Compound, Space group, Case, Functional, Remark, Result, observed
tetragonal platinum(II) sulfide (1 0 1), -, slab thickness = 12.1 Å, r2SCAN, -, ionization energy 5.59 eV, -
MoSi6W2 (0 0 1), C222, slab thickness = 13.3 Å, PET-OMat-S (machine-learned potential), -, surface energy 1.65 J m⁻², -
hexagonal close-packed rhenium (11-20), -, slab thickness = 9.7 Å, PBE, -, surface energy 3.05 J m⁻², -
AlGa2Sb3 (11-20), P3m1, slab thickness = 4.4 Å, HSE06@PBE, -, calculated energy band gap 1.70 eV, -
potassium iodide (1 1 0), Pm-3m, slab thickness = 9.2 Å, PBE, -, avg. NN distance r_NN 3.703 Å; separation of the film's two opposite outermost atomic planes 6.193 Å; min. internuclear distance 3.651 Å, -
Na3Ag2F5, Immm, "O substituting for F (site 1 of 3), 10% O", PBE0@PBE, -, calculated gap between the highest occupied and lowest unoccupied levels 1.769 eV; net spin magnetization integrated over the cell 0.998 μ_B; largest atomic spin magnetic moment 0.213 μ_B, -
CoFe2 (0 1 0), Cmmm, slab thickness = 11.8 Å, LDA, -, calculated energy band gap 0.00 eV, -
BCsSe3, P2_1/c, -, PBEsol, -, average volume per atom 28.1 Å3/atom, volume = 28.56 Å³/atom (diffraction)
ordered W0.5Mo1.5N (1 0 0), Imm2, slab thickness = 4.2 Å, PBEsol, -, avg. NN distance r_NN 2.081 Å; separation of the film's two opposite outermost atomic planes 2.501 Å; min. internuclear distance 2.058 Å, -
CoMoNiSi3, R3m, -, PET-OMat-S (machine-learned potential), without LO-TO splitting, maximum zone-center phonon frequency (no LO-TO splitting) 360 cm-1, -
akdalaite (Al5HO8), -, "Zn substituting for Al (Zn_Al) (site 2 of 3), 1 out of 10", r2SCAN, -, unit-cell edge length a 5.604 Å; length of lattice vector c 8.883 Å; mean distance between the dopant and its 6 nearest neighbours 2.050 Å; relative change in volume per atom 2.362 %, -
Mo2Nb2W, C2/m, -, PET-MAD-S 1.6 (machine-learned potential), -, average volume per atom 16.7 Å3/atom, -
titanium monoselenide (1 0 0), Pnma, slab thickness = 12.8 Å, PBEsol, -, WF 4.76 eV, -
hexagonal sodium antimonide, P6_3/mmc, -, PET-OMAD-S (machine-learned potential), -, average volume per atom 28.9 Å3/atom, volume = 29.48 Å³/atom (diffraction)
ordered Ge0.25Si0.75, P-4m2, "Ga substituting for Ge (Ga_Ge), 1 out of 8", PET-MAD-S 1.6 (machine-learned potential), -, substitutional energy 0.22 eV, -
Ga9In3S9SeTe2, P31m, -, MACE-MPA-0+D3(BJ) (machine-learned potential), -, ΔE_f -0.59 eV/atom, -
Al4SbAs3, P-43m, -, HSE06, doubtful: it includes the strain energy of another functional's geometry, "E_mix (ref. AlAs and AlSb, both F-43m) 32.27 meV per atom", -
AlGaIn2O6, R3, -, MACE-MPA-0 (machine-learned potential), -, transverse elastic wave velocity in the polycrystal 3.571 km s⁻¹; Debye temperature from elastic constants 533.4 K, -
BrCa2Sb (11-20), P-6m2, slab thickness = 10.6 Å, PBE+D3(BJ), -, ionization energy 4.44 eV, -
ordered Ge0.5Si0.5O2 (0 1 0), Pc, slab thickness = 15.3 Å, HSE06@PBE, -, calculated E_g (direct) 3.446 eV, -
yttrium tantalate (1 0 0), P2_1, slab thickness = 15.3 Å, HSE06@PBE, -, calculated energy band gap 4.79 eV, bulk YTaO4 (phase not stated): optical gap = 5.2 eV (luminescence excitation spectrum)
nickel monosilicide (0 1 0), Pmmn, slab thickness = 6.5 Å, PBEsol, -, surface energy 1.93 J m⁻², -
TiGeO4, Cmmm, "(010) surface, 6.4 Å film", WC, doubtful: it includes the strain energy of another functional's geometry, surface energy 0.76 J m⁻², -
CuIn5Se8, I-4m2, "Cd substituting for In (Cd_In) (6-fold site), 1 out of 10", r2SCAN, -, mean density of states in a window of roughly ±0.4 eV centred on E_F 0.342 states/eV per atom, -
Cd2S2SeZn (0 1 0), Imm2, slab thickness = 12.1 Å, PBEsol, -, surface energy 0.44 J m⁻², -
CdCl6Cs2Pb, P4/mmm, -, PBE, -, unit-cell edge length a 7.770 Å; length of lattice vector c 5.605 Å, -
C3NbTa2, Immm, -, PBEsol, -, mean density of states in a window of roughly ±0.2 eV centred on E_F 0.315 states/eV per atom, -
CdZn3O4, R3m, -, MACE-MPA-0 (machine-learned potential), -, bulk modulus K 113 GPa, -
gold, Im-3m, -, PBE, -, unit-cell edge length a 3.302 Å; theoretical density 18.17 g/cm³; avg. NN distance r_NN 2.860 Å; avg. distance from Au to its 8 NNs 2.860 Å, "Au (ccp, Fm-3m): density = 19.32 g/cm³ (293 K)"
FeCo4, C2/m, "(001) surface, 5.3 Å film", PBEsol, -, WF 4.63 eV, -
β-gallium selenide, -, "nanosheet, 3 monolayers", PBE+D3, -, ionization energy 5.29 eV, GaSe (P-6m2): ionisation energy = 5.4 eV (ultraviolet photoemission in ultrahigh vacuum)
C, R-3m, -, LDA, -, average volume per atom 8.9 Å3/atom, C (Fd-3m): volume = 5.67 Å³/atom (diffraction)